crystal, symmetry, case, functional, remark, ionisation energy [eV], expt.
In2SbAs, #115, "(100) surface, 20.4 Å slab", DFT (PBE), -, 4.56, -
InGa2Sb3, #156, "(11-20) surface, 8.8 Å slab", DFT (PBEsol), -, 4.57, -
orthorhombic CsPbBr3, #62, "(010) surface, 4.7 Å slab", PBEsol+D3, -, 6.32, CsPbBr3 (Pnma): ionisation energy 5.8 eV (film)
hexagonal ZnSe, -, "(10-10) surface, 13.8 Å slab", PBE+U, -, 5.86, ZnSe (F-43m): ionisation energy 6.82 eV (vacuum-cleaved surface)
NaH, #225, "(110) surface, 5.1 Å slab", PBE0@PBE, -, 4.95, -
KH2N, P42/ncm, "(100) surface, 7.4 Å film", PBEsol+D3, -, 3.17, -
Ge2Sb2Te5, #8, "(010) surface, 6.1 Å slab", HSE06 hybrid DFT, -, 4.82, -
ZrO2, Pca21, "(100) surface, 7.9 Å film", HSE06@PBE, -, 8.54, -
wurtzite CdS, -, "(10-10) surface, 3.6 Å slab", r2SCAN+D4, -, 5.94, CdS (P63mc): ionisation energy 7.21 eV
InTe, -, 2D form, HSE06 hybrid DFT, -, 5.78, -
rock-salt PbS, -, "(001) surface, 11.8 Å slab", LAK, -, 4.56, PbS (Fm-3m): ionisation energy 5 eV (photoemission threshold)
In3GaTe4, #6, "2D form, 3L", PBE+D3(BJ), doubtful, 4.90, -
SnGe4SeTe4, R3m, "(11-20) surface, 6.3 Å film", TPSS, -, 4.68, -
wurtzite GaP, P63mc, "(10-10) surface, 6.6 Å film", DFT (PBEsol), -, 5.30, GaP (F-43m): ionisation energy 6.01 eV
PbBr2, Pnma, "sheet, 2 layers", DFT-LDA, -, 7.09, -
Ga2AsBi, #160, "(11-20) surface, 8.4 Å slab", revPBE, -, 4.16, -
In2SeS, #156, "2D form, 3L", PBE+D3, doubtful, 5.88, -
HfTiO4, C2/m, "(100) surface, 10.3 Å film", DFT (PBEsol), -, 6.14, -
Mg2AsI, #160, "(11-20) surface, 8.9 Å slab", PW91, -, 5.13, -
zinc-blende AlP, F-43m, "(110) surface, 7.8 Å film", DFT (PBE), -, 5.77, -
β-GaS, -, "2D form, 2L", HSE06@PBE, -, 6.41, GaS (P63/mmc): ionisation energy 6.5 eV
CaMgO4, #14, "(001) surface, 10.3 Å slab", HSE06@PBE, -, 5.95, -
rutile-type MgH2, -, "(100) surface, 6.7 Å slab", DFT (PBEsol), -, 5.83, -
Cd2SiO4, #55, "(010) surface, 14.6 Å slab", r2SCAN meta-GGA, -, 5.30, -
InGaAlSb3, Cm, "(010) surface, 6.6 Å film", DFT (PBEsol), -, 4.75, -
CaCd2P2, #164, "(11-20) surface, 8.6 Å slab", r2SCAN meta-GGA, -, 4.48, -
Ga2SeS, #156, "2D form, 1 ML", PBE+D3(BJ), doubtful, 6.15, -
BiSb3Se3Te3, #8, "2D form, 1 ML", PBEsol+D3(BJ), doubtful, 5.57, -
SnGeO4, #65, "(100) surface, 12.9 Å slab", PBE+D3, -, 7.85, -
In2AlAsSb2, #156, "(11-20) surface, 4.4 Å slab", DFT (PBEsol), -, 5.09, -
Pb2SnSSe2, #156, "(11-20) surface, 4.3 Å slab", DFT (PBE), -, 4.68, -
perovskite BaZrS3, -, "(001) surface, 10.4 Å slab", DFT (PBEsol), -, 5.81, -